Simulation summary

* La3CuGeSe7 [P63]: HSEsol a 10.660 Å, c 6.084 Å; vs measured: a = 10.62 Å (hexagonal)
* CsCl-type LaMg: B3LYP a 4.012 Å; vs measured: a = 3.963 Å (CsCl type)
* blue gold (AuIn2): HSE06 a 6.584 Å; vs measured: a = 6.502 Å (fluorite)
* 1T-PtS2 [P-3m1]: B3LYP (remark: it relaxed far from the starting structure) a 3.584 Å, c 9.375 Å; vs measured: a = 3.542, c = 5.043 Å (CdI2 type, single crystal)
* BaCrO4 [Pnma]: vdW-DF2 a 9.244 Å, b-axis length 5.740 Å, c 7.505 Å; vs measured: a = 9.117, b = 5.526, c = 7.335 Å (powder X-ray diffraction at ambient conditions, on the paper's own axes)
* Ca12Al14O33 [I-4]: MS2 a 11.998 Å, c 11.902 Å
* MnP-type IrSi [Pnma]: r2SCAN+D4 a 5.532 Å, b-axis length 3.229 Å, c 6.266 Å; vs measured: a = 5.546 Å (powder, on the paper's own axes)
* phenakite (Be2SiO4): r2SCAN0 a 12.397 Å, c 8.196 Å; vs measured: a = 12.45, c = 8.23 Å (phenakite)